* cubic La2PdCu (No. 225): r2SCAN+SOC density of states within about 0.2 eV of the Fermi level 0.865 states/eV per atom
* tetragonal PdNiSn (No. 129): HSE density of states within about 0.2 eV of the Fermi level 0.169 states/eV per atom
* LuNi4Al (F-43m): r2SCAN+rVV10 density of states within about 0.2 eV of the Fermi level 0.731 states/eV per atom
* tetragonal NbIr2Cu (No. 123): WC density of states within about 0.2 eV of the Fermi level 0.249 states/eV per atom, mean Fermi velocity 5.041 10⁵ m/s
* tetragonal Ti3Se2 (No. 139): LAK density of states within about 0.2 eV of the Fermi level 0.402 states/eV per atom
* Mn2As (P4/nmm): mTASK density of states within about 0.2 eV of the Fermi level 0.529 states/eV per atom, spin polarisation near the Fermi level -45.61 %, largest spin moment on one atom 4.310 μB; vs experiment: ordered moment 3.7 μB (tetragonal, powder, for Mn, Mn(I) site, neutron diffraction)
* Ti3Ag (Pm-3n): r²SCAN density of states within about 0.2 eV of the Fermi level 1.101 states/eV per atom
* tetragonal Y3Ru2Au (No. 123), +1.5% uniaxial strain along [100]: GGA-PBEsol density of states within about 0.2 eV of the Fermi level 0.535 states/eV per atom, energy relative to the unstrained cell 1.999 meV/atom, uniaxial stress, positive in tension 1.864 GPa
* cubic Cu2As (No. 225): GGA-PBEsol density of states within about 0.2 eV of the Fermi level 0.384 states/eV per atom, mean Fermi velocity 8.111 10⁵ m/s, shear modulus (Hill average) 26.07 GPa, Young's modulus (Hill average) 72.70 GPa, elastic constant C11 136.2 GPa, elastic constant C12 104.0 GPa
* orthorhombic Zr3Co (No. 63), +0.75% shear strain between [010] and [001]: GGA-PBEsol density of states within about 0.2 eV of the Fermi level 1.137 states/eV per atom, energy relative to the unstrained cell 0.143 meV/atom, shear stress 0.322 GPa
* tetragonal Nb3CN2 (No. 139): r²SCAN density of states within about 0.2 eV of the Fermi level 0.462 states/eV per atom
* hexagonal Ca2PtAuP2 (No. 187), +4.5% biaxial strain in the (001) plane, other dimensions held: PBEsol+SOC density of states within about 0.2 eV of the Fermi level 0.322 states/eV per atom
* HfZrMn4 (F-43m), -1% uniaxial strain along [110]: TM density of states within about 0.2 eV of the Fermi level 0.916 states/eV per atom, spin polarisation near the Fermi level 40.38 %, largest spin moment on one atom 1.092 μB
* tetragonal CaLaYAg (No. 99): GGA-PBEsol density of states within about 0.2 eV of the Fermi level 1.243 states/eV per atom, shear modulus (Hill average) 15.77 GPa, Young's modulus (Hill average) 41.00 GPa, elastic constant C11 62.24 GPa, elastic constant C12 18.17 GPa, elastic constant C13 29.72 GPa
* tetragonal Si2CGe (No. 115), -1% uniaxial strain along [100]: SCAN+rVV10 density of states within about 0.2 eV of the Fermi level 0.052 states/eV per atom
* cubic TiCoRhCu (No. 216): r²SCAN density of states within about 0.2 eV of the Fermi level 0.846 states/eV per atom, mean Fermi velocity 2.417 10⁵ m/s, spin polarisation near the Fermi level -71.71 %, largest spin moment on one atom 1.304 μB
* orthorhombic TaNb2WP4 (No. 25): GGA-PBEsol density of states within about 0.2 eV of the Fermi level 0.403 states/eV per atom, shear modulus (Hill average) 127.2 GPa, Young's modulus (Hill average) 320.1 GPa, Poisson's ratio (Hill average) 0.258, longitudinal speed of sound in a polycrystal 6.500 km/s, transverse speed of sound in a polycrystal 3.711 km/s
* cubic ScZrRuZn (No. 216): revTPSS density of states within about 0.2 eV of the Fermi level 0.718 states/eV per atom
* D03 Fe3Ge, -2.4% uniaxial strain along [111]: PBEsol+SOC density of states within about 0.2 eV of the Fermi level 0.856 states/eV per atom, largest spin moment on one atom 2.543 μB, largest orbital moment on one atom, in size 0.050 μB; vs experiment: unstrained Fe3Ge (Pm-3m): ordered moment 2.2 μB (for Fe, magnetization and Mossbauer spectroscopy)
* trigonal Ga3PSb2 (No. 156), on the lattice of Ga3PAs2: GAM density of states within about 0.2 eV of the Fermi level 0.034 states/eV per atom
* orthorhombic PdZn3 (No. 63): GGA-PBEsol density of states within about 0.2 eV of the Fermi level 0.318 states/eV per atom
* NbWS4 (P2/m): HSE density of states within about 0.2 eV of the Fermi level 0.406 states/eV per atom
* tetragonal Ta2Pt3 (No. 139): r²SCAN density of states within about 0.2 eV of the Fermi level 0.784 states/eV per atom
* Mo2Rh3Ni (P-6m2): r²SCAN density of states within about 0.2 eV of the Fermi level 0.858 states/eV per atom, spin polarisation near the Fermi level -21.70 %, largest spin moment on one atom 0.784 μB
* monoclinic Pt3PdSi2 (No. 8): GGA-PBEsol density of states within about 0.2 eV of the Fermi level 0.472 states/eV per atom, Drude plasma energy (mean over directions) 6.183 eV, resistivity times mean free path, ρλ (mean over directions) 10.15 10⁻¹⁶ Ω m²
* tetragonal Ta4ON (No. 119), on the lattice of Ta4CN: r²SCAN density of states within about 0.2 eV of the Fermi level 0.412 states/eV per atom, Drude plasma energy (mean over directions) 4.622 eV, Drude plasma energy (in the basal plane) 4.827 eV, Drude plasma energy (along c) 4.181 eV, resistivity times mean free path, ρλ (mean over directions) 12.76 10⁻¹⁶ Ω m², resistivity times mean free path, ρλ (in the basal plane) 12.40 10⁻¹⁶ Ω m²
* rock-salt zirconium nitride, -2.4% biaxial strain in the (111) plane: r2SCAN-L density of states within about 0.2 eV of the Fermi level 0.326 states/eV per atom, mean Fermi velocity 9.805 10⁵ m/s, mean in-plane stress, positive in tension -11.01 GPa
* tetragonal CoNiZnSn (No. 119), on the lattice of CoNiZnGe: r²SCAN density of states within about 0.2 eV of the Fermi level 0.491 states/eV per atom, mean Fermi velocity 4.891 10⁵ m/s, largest spin moment on one atom 0.000 μB
* trigonal ScTiSnN (No. 164): r2SCAN+SOC density of states within about 0.2 eV of the Fermi level 0.471 states/eV per atom
* cubic IrGa2 (No. 225): N12-SX density of states within about 0.2 eV of the Fermi level 0.354 states/eV per atom, mean Fermi velocity 10.82 10⁵ m/s
* trigonal Ga2AlP2As (No. 164): HSE density of states within about 0.2 eV of the Fermi level 0.282 states/eV per atom
* orthorhombic HfZrCo2Zn (No. 44), +0.75% uniaxial strain along [010]: HSE12s density of states within about 0.2 eV of the Fermi level 0.564 states/eV per atom, energy relative to the unstrained cell 0.528 meV/atom, uniaxial stress, positive in tension 1.529 GPa